{"formula": "Sr-åkermanite (MgO7Si2Sr2)", "xc": "r2SCAN, Reuss's bound at 300 K", "Reuss bulk modulus at 300 K by r2SCAN [GPa]": 90.3, "experiment": "bulk modulus 107 GPa (high-pressure synchrotron X-ray diffraction)"}
{"formula": "triclinic B16Li5NdO28", "sg": "P1, #1", "xc": "r2SCAN, Reuss's bound at 300 K", "Reuss bulk modulus at 300 K by r2SCAN [GPa]": 50.3}